{"formula": "As7 Ga4 In4 Sb1", "sg": "No. 6", "case": "Mg incorporated on the In sublattice (MgIn) (site 4 of 4), 1 in every 8 substituted", "xc": "LDA", "remark": "doubtful: it includes the strain energy of another functional's geometry", "substitution energy [eV]": -0.15}
{"formula": "Hg1 Mg1 Te3 Zn1 (010)", "sg": "No. 8", "case": "8.9 Å thick layer", "xc": "LDA", "remark": "doubtful: it includes the strain energy of another functional's geometry", "surface energy [J/m2]": 0.34}
{"formula": "Ag1 Hf1 Zn1", "sg": "No. 107", "xc": "PET-OMAD-S (machine-learned potential)", "shear modulus (Hill average) [GPa]": 36.96, "Young's modulus (Hill average) [GPa]": 99.91, "elastic constant C11 [GPa]": 133.2, "elastic constant C12 [GPa]": 99.19, "elastic constant C13 [GPa]": 101.8, "elastic constant C33 [GPa]": 139.7}
{"formula": "Al8 Cu1 Pt2 Rh1", "sg": "No. 89", "case": "Ni incorporated on the Pt sublattice (NiPt) (next to 8 Al and 2 Cu), 1 in every 4 substituted", "xc": "r²SCAN", "density of states within about 0.4 eV of the Fermi level [states/eV per atom]": 0.404}
{"formula": "Al1 Co5 Nb1 Ti1", "sg": "No. 123", "case": "neutral vacancy on the Al sublattice (VAl), 32-atom cell, μi = μi(pure element)", "xc": "PBEsol", "formation energy [eV]": 2.94}
{"formula": "Fe2 Ni1 Pt1", "sg": "No. 166", "xc": "r²SCAN", "density of states within about 0.2 eV of the Fermi level [states/eV per atom]": 0.956, "mean Fermi velocity [10⁵ m/s]": 3.410, "spin polarisation near the Fermi level [%]": -69.10, "largest spin moment on one atom [μB]": 3.111}
{"formula": "SmTl", "sg": "Pm-3m", "case": "(110) surface, 11.0 Å film", "xc": "PBEsol", "magnetic moment [μB/atom]": 3.05}
{"formula": "ordered Sn0.6Si0.4", "sg": "No. 160", "xc": "vdW-DF2", "remark": "doubtful: it includes the strain energy of another functional's geometry", "formation energy [eV/atom]": 0.22}
{"formula": "Ag3 Cu1", "case": "slab model of the (110) surface, approximately 8 Å thick, {100} in cubic notation", "xc": "HSE06", "computed band gap [eV]": 0.00}
{"formula": "Ba3 O5 Si1", "sg": "No. 215", "case": "Sb incorporated on the Si sublattice (SbSi), 1 in every 4 substituted", "xc": "r²SCAN", "substitution energy [eV]": 7.04}
{"formula": "As1 Ni5 (110)", "sg": "No. 12", "case": "8.1 Å thick layer", "xc": "PET-OMat-S (machine-learned potential)", "surface energy [J/m2]": 1.56}
{"formula": "Mo5 Ti3 (010)", "sg": "No. 12", "case": "4.5 Å thick layer", "xc": "PBEsol", "work function [eV]": 4.61}
{"formula": "ScHfRuCo", "sg": "P4mm", "case": "(110) surface, 6.7 Å film", "xc": "PBEsol", "magnetic moment [μB/atom]": 0.00}
{"formula": "AuIn2", "sg": "Fm-3m", "case": "Hg substituting for In, 1 in 16", "xc": "HSE06", "substitution energy [eV]": 0.42}
{"formula": "S5 Si1 Y6", "sg": "No. 12", "case": "Se incorporated on the S sublattice (SeS) (site 2 of 3), dopant: Se, 5%", "xc": "HSE06", "density of states within about 0.4 eV of the Fermi level [states/eV per atom]": 0.329}
{"formula": "Al1 Gd1 Ni1", "sg": "No. 189", "xc": "PBEsol", "density of states within about 0.2 eV of the Fermi level [states/eV per atom]": 0.795, "spin polarisation near the Fermi level [%]": -0.40, "shear modulus (Hill average) [GPa]": 37.73, "Young's modulus (Hill average) [GPa]": 100.1, "elastic constant C11 [GPa]": 134.7, "elastic constant C12 [GPa]": 61.68}
{"formula": "Br2 Cl4 Rb2 Zr1 (010)", "sg": "No. 12", "case": "10.9 Å thick layer", "experiment": "bulk Br2 Cl4 Rb2 Zr1 (alloy, Fm-3m): optical gap = 3.78 eV (optical band gap)", "xc": "rev-vdW-DF2", "computed smallest direct gap [eV]": 3.246}
{"formula": "B3 Co1 Fe1 Ni1", "sg": "No. 6", "case": "neutral vacancy on the Co sublattice (VCo) (site 1 of 2), supercell size: 48 atoms", "xc": "PBEsol", "remark": "doubtful", "density of states within about 0.4 eV of the Fermi level [states/eV per atom]": 0.476, "spin polarisation near the Fermi level [%]": -4.41, "net spin moment of the cell [μB]": 0.722, "largest spin moment on one atom [μB]": 0.931}
{"formula": "La1 N2 O1 Ta1 (010)", "sg": "No. 26", "case": "11.3 Å thick layer", "xc": "PBEsol", "electron affinity [eV]": 3.69}
{"formula": "Ba4 La3 Te8 Y1", "sg": "No. 166", "case": "Sr incorporated on the Ba sublattice (SrBa) (site 1 of 2), 1 in every 8 substituted", "xc": "PBEsol", "substitution energy [eV]": 0.36}
{"formula": "alpha″-Fe8N (101)", "case": "12.4 Å thick layer", "xc": "HSE06", "magnetic moment [μB/atom]": 2.51}
{"formula": "Al16 Ru7 Ti6", "sg": "No. 225", "case": "neutral vacancy on the Ru sublattice (VRu) (site 1 of 2), 29-atom cell, μi = μi(pure element)", "xc": "HSE06", "remark": "doubtful: it includes the strain energy of another functional's geometry", "formation energy [eV]": 1.74}
{"formula": "Au1 S4 V2 (110)", "sg": "No. 44", "case": "9.2 Å thick layer", "xc": "r²SCAN", "surface energy [J/m2]": 0.96}
{"formula": "O4 Pb3 Pd1", "sg": "No. 139", "xc": "PBEsol+DMFT", "largest lasting moment of a d shell in the paramagnet [μB]": 0.024, "largest instantaneous moment of a d shell [μB]": 0.919}
{"formula": "Ag1 Mg2 Y1", "sg": "No. 63", "case": "neutral Ag antisite on the Mg site (AgMg), supercell size: 32 atoms", "xc": "r²SCAN", "density of states within about 0.4 eV of the Fermi level [states/eV per atom]": 0.585}
{"formula": "Bi3 Se4", "sg": "No. 166", "experiment": "formation enthalpy = -204.5 kJ/mol (powder, 298 K, EMF of concentration cells)", "xc": "LDA", "formation energy [eV/atom]": -0.25}
{"formula": "As3 Ta1 W1 (100)", "sg": "No. 12", "case": "22.1 Å thick layer", "xc": "r²SCAN+SOC", "work function [eV]": 4.94}
{"formula": "As2 Ca1 Ni2 Y1", "sg": "No. 164", "xc": "PBEsol+DMFT", "largest lasting moment of a d shell in the paramagnet [μB]": 0.065, "largest instantaneous moment of a d shell [μB]": 0.944}
{"formula": "F6 Sr1 Zn2", "sg": "No. 162", "xc": "PET-MAD-S 1.6 (machine-learned potential)", "remark": "without LO-TO splitting", "highest zone-center phonon [cm-1]": 447}
{"formula": "Ir1 Pd1 Sr4 (001)", "sg": "No. 15", "case": "12.8 Å thick layer", "xc": "PBEsol", "work function [eV]": 2.51}
{"formula": "Ba2 Br2 Hg1 O2 (010)", "sg": "No. 12", "case": "4.2 Å thick layer", "xc": "mBEEF", "electron affinity [eV]": 2.46}
{"formula": "Fe2Si3", "sg": "P-3m1", "xc": "optB86b-vdW", "density of states within about 0.4 eV of the Fermi level [states/eV per atom]": 0.623}